DFT (PBEsol) gives PtAl2 (space group P-3m1) a product of resistivity and electron mean free path in the ab plane of 11.77 10⁻¹⁶ Ω m² and a c-axis resistivity–mean free path product of 9.060 10⁻¹⁶ Ω m².
RPBE predicts that gamma-CuTi-type ZrAg (pressure: 6 GPa) has an average volume per atom of 19.8 Å^3/atom. Experiment gives ZrAg (P4/nmm) at ambient pressure a volume of 19.85 Å³/atom (diffraction).
DFT (PBEsol) gives Ga2 Y1 (space group P6/mmm) (under biaxial strain of +1.2% in the (0001) plane) a strain along the (0001) plane normal of -1.172 %.
SevenNet-l3i5 (machine-learned potential) predicts that hexagonal close-packed Ti (under biaxial strain of -0.8% in the (0001) plane) (remark: without LO-TO splitting) has a maximum zone-center phonon frequency (no LO-TO splitting) of 107 cm-1.